We ran DFT-LDA on tetragonal Cs2NaLaCl6 (cesium sodium lanthanum chloride) (space group #123) (external pressure of 2 GPa) and found that its computed VBM–CBM gap is 3.47 eV.
When tetragonal ReNCl4 (rhenium nitride tetrachloride) (space group #79) (uniaxial [001] strain of +2.4%) is calculated with HSE06@PBE, the computed VBM–CBM gap is 2.08 eV.
We ran GLLB-SC on monoclinic Pb2HfGeN4 (space group #8) (uniaxial [100] strain of +3%) and found that its computed VBM–CBM gap is 3.28 eV.
When LaLuO3 (space group P3m1) (at 4 GPa) is calculated with PBE+D3(BJ), the computed VBM–CBM gap is 4.25 eV. Measurements on LaLuO3 (Pnma) find an optical gap of 5.6 eV (at an unstated temperature, on a single crystal).
We ran mBJ on monoclinic ordered Li0.25Na1.75O (space group #12) (in the LiAg7O4 lattice) and found that its computed VBM–CBM gap is 3.69 eV.
We ran WC on CuAu-ordered Ga0.5Al0.5As (space group #115) and found that its computed VBM–CBM gap is 0.96 eV.
When trigonal Mo2SSe2Te (space group #156) (external pressure of 8 GPa) is calculated with GW (G0W0 from PBE), the computed VBM–CBM gap is 0.47 eV.
When rhombohedral Ti2NbTa2C5 (space group #160) (uniaxial [0001] strain of -2.25%) is calculated with DFT (r2SCAN), the computed VBM–CBM gap is 0.00 eV.
When CsLiTa2O6 (space group Fm-3m) is calculated with HSE06@PBE, the computed VBM–CBM gap is 3.90 eV.
When rhombohedral Li2TaNbO6 (space group #146) (-3% strain along [0001], no Poisson relaxation) is calculated with HSE06@PBE, the computed VBM–CBM gap is 5.58 eV.
We ran WC on orthorhombic HfSiO4 (hafnium(IV) silicate) (space group #65) and found that its computed VBM–CBM gap is 1.78 eV. Measurements on HfSiO4 (amorphous) find a band gap of 6.0 eV.
When rhombohedral ordered RuGe0.75Sn0.25 (space group #146) (+1.6% biaxial strain parallel to (0001)) is calculated with vdW-DF-cx, the computed VBM–CBM gap is 0.00 eV.
When monoclinic Ti3GeO8 (space group #8) is calculated with revPBE, the computed VBM–CBM gap is 2.43 eV.
When zincblende aluminum monophosphide is calculated with PBE0, the computed VBM–CBM gap is 3.13 eV. In experiments on it, the band gap is 2.45 eV (300 K).
We ran hybrid DFT (HSE06) on TiSi2C3 (space group P3m1) and found that its computed VBM–CBM gap is 1.93 eV.
When orthorhombic BiSbSe2I2 (space group #31) (-2.25% biaxial strain parallel to (010)) is calculated with r²SCAN+D4, the computed VBM–CBM gap is 1.62 eV.
When rhombohedral LiAgTa2O6 (space group #146) (-3% (0001) biaxial strain, out-of-plane dimension fixed) is calculated with DFT (PBEsol), the computed VBM–CBM gap is 2.18 eV.
We ran HSE06@PBE on spinel cadmium gallium oxide (space group #227) and found that its computed VBM–CBM gap is 3.27 eV. Experimentally, CdGa2O4 (Fd-3m) has a band gap of 3.5 eV (powder, diffuse reflectance).
We ran LAK on orthorhombic In5Al2PAs6 (space group #44) and found that its computed VBM–CBM gap is 1.24 eV.
When tetragonal Pb2ZrNbO6 (space group #123) (+2% biaxial strain parallel to (001)) is calculated with AM05, the computed VBM–CBM gap is 0.00 eV.
When rutile tin(IV) oxide (space group #136) (+2% (001) biaxial strain, out-of-plane dimension fixed) is calculated with PBE+D3 (remark: doubtful: the gap is so narrow that the bands may be crossed or inverted), the computed VBM–CBM gap is 0.10 eV. As measured, unstrained SnO2 (rutile, P42/mnm) has a band gap of 3.8 eV (powder, UV-vis-NIR diffuse reflectance).
When rhombohedral Ga4AlP2Bi3 (space group #160) is calculated with DFT-LDA, the computed VBM–CBM gap is 0.00 eV.
When PbF2 (space group Fm-3m) is calculated with r²SCAN+rVV10, the computed VBM–CBM gap is 4.88 eV. When it is measured, the band gap is 5.84 eV (298 K, reflectance).
We ran GW (G0W0 from PBE) on ScInGaN3 (space group Imm2) (+2.4% biaxial strain in the (001) plane) and found that its computed VBM–CBM gap is 1.89 eV.
When RbCs3BrICl2 (space group P4/mmm) is calculated with DFT (PBEsol), the computed VBM–CBM gap is 4.12 eV.
When LiF (space group Pm-3m) (at 6 GPa) is calculated with HSE06@PBE, the computed VBM–CBM gap is 10.67 eV. Experiment gives LiF (Fm-3m) at ambient pressure a band gap of 13.7 eV (single crystal, optical absorption).
We ran DFT (PBE) on cubic TiWCo4 (space group #216) (+2.25% (111) biaxial strain, out-of-plane dimension fixed) and found that its computed VBM–CBM gap is 0.00 eV.
We ran DFT (PBEsol) on tetragonal CePtGa3 (space group #119) and found that its computed VBM–CBM gap is 0.00 eV.
We ran DFT (PBE) on cubic K2AgGaCl6 (space group #225) (-1.5% biaxial strain parallel to (111)) and found that its computed VBM–CBM gap is 0.73 eV.
We ran HSE06+SOC on trigonal ordered Mg0.5Zn0.5Se (space group #156) (uniaxial [1-100] strain of +0.5%) and found that its computed VBM–CBM gap is 2.48 eV.
When CuO (space group P42/mmc) (+1.2% uniaxial strain along [001]) is calculated with DFT-LDA, the computed VBM–CBM gap is 0.00 eV.
When cubic Rb2PdI6 (rubidium hexaiodopalladate(IV)) (space group #225) is calculated with DFT (r2SCAN) (remark: doubtful: so small a gap may close between the k-points), the computed VBM–CBM gap is 0.05 eV.